Crystal, Space group, Case, measured, Theory, Remark, Result
KTiF₅, Immm, -, -, r²SCAN, without LO-TO splitting, top zone-centre optical mode 649 1/cm
Mo4CuAl3, P3m1, on the lattice of Ti4CuAl3, -, HSE06, -, density of electronic states g(E) within roughly 0.2 eV on either side of the Fermi level 0.606 states/eV per atom
Mg₄SeTe₃, Cmmm, -, -, r²SCAN, -, theoretical Eg 0.8 eV
MgZn₂O₃, I-4m2, "(001)-plane biaxial strain: +2%, cell clamped out of plane", -, HSE06+BSE, -, RI at 589 nm (incl. excitons) 2.125
Mg2PbSiSb4, I-4, +0.8% biaxial strain in the (001) plane, -, vdW-DF2, -, mean atomic volume 37 A^3/atom
Mo₅IrAl₂, P-4m2, -, -, r²SCAN, -, mean atomic volume 15 A^3/atom
Li₃Ga, Fm-3m, at a pressure of 3 GPa, -, AM05, -, density of electronic states g(E) within roughly 0.2 eV on either side of the Fermi level 0.373 states/eV per atom; average vF 8.439 10⁵ m/s
Pb₃HgSe₃Te, R3m, -, -, PBEsol, without LO-TO splitting, top zone-centre optical mode 139 1/cm
Cr2Fe3CoGa2C2, Fmmm, -, -, SevenNet-0 (machine-learned potential), -, mean atomic volume 11 A^3/atom
Pd₂Cd₃, P-3m1, -, -, MACE-MPA-0 (machine-learned potential), -, E_form -0.3 eV atom⁻¹
MgZnO₂, P-3m1, under uniaxial strain of +0.5% in the [0001] direction, -, LDA, -, strain energy per atom 0.217 meV per atom; uniaxial stress σ (positive in tension) 1.503 GPa
Si7C, Pmm2, -2.4% uniaxial strain along [100], -, LAK, -, theoretical Eg 0.0 eV
Rb2LiIrBr6, P-3m1, -, -, HSE06, doubtful, orientationally averaged effective hole mass (harmonic average) 2.032 m_0
Sc₂InGa₂N₅, I4mm, -, -, PBEsol, -, lowest zone-center optical phonon frequency (negative if imaginary) -64.47 1/cm
KLiO, Cmce, [100]–[010] shear strain: +0.75%, -, DD-RSH-CAM, -, theoretical Eg 6.2 eV
AlGa₃Se₄F₄, P3m1, -, -, LDA, -, mean atomic volume 20 A^3/atom
CdI2-type HfSe₂, -, under uniaxial strain of -1.5% in the [11-20] direction, -, rev-vdW-DF2, -, strain energy per atom 2.060 meV per atom; uniaxial stress σ (positive in tension) -1.744 GPa
InGa₂AlN₂As₂, Pm, at a pressure of 4 GPa, -, PBEsol, -, lowest zone-center optical phonon frequency (negative if imaginary) 42.98 1/cm
CsKTe, R-3m, -, -, PBEsol, -, mean atomic volume 50 A^3/atom
Sb₂S₃, P2₁/c, (010)-plane biaxial strain: -0.8%, "unstrained Sb2S3 (Pnma): smallest direct gap 1.72 eV (single crystal, direct, optical absorption)", HLE17, -, theoretical minimum vertical band gap 1.998 eV
MoTaSnSe₆, P3m1, -, -, r2SCAN+rVV10, -, mass density 6.995 g/cm3; mean nearest-neighbour distance 2.612 Å; a 3.576 Å; unit-cell edge length c 18.64 Å; average distance from the Mo site to its 6 nearest neighbors 2.580 Å
CdHg5S4Te2, P3m1, +1% uniaxial strain along [11-20], -, PET-MAD-S 1.6+D3(BJ) (machine-learned potential), -, mean atomic volume 28 A^3/atom
wurtzite ZnTe, P6₃mc, under uniaxial strain of +4.5% in the [0001] direction, "ZnTe (P63mc): band gap 2.3 eV (nanostructure, micro-photoluminescence of single nanowires at room temperature)", r²SCAN, -, theoretical minimum vertical band gap 1.482 eV
Mg₂Cd₂SeTe₃, Amm2, -, -, r²SCAN, -, orientationally averaged effective hole mass (harmonic average) 0.361 m_0